How well do first-principles methods describe queitite (Pb4Zn2Si3O11(SO4))?

Density: calculated: r2SCAN 6.1 g/cm³ | measured: 6.07 g/cm³ (queitite, calculated from X-ray cell)
Volume: calculated: r2SCAN 14.33 Å³/atom | measured: 14.39 Å³/atom (diffraction)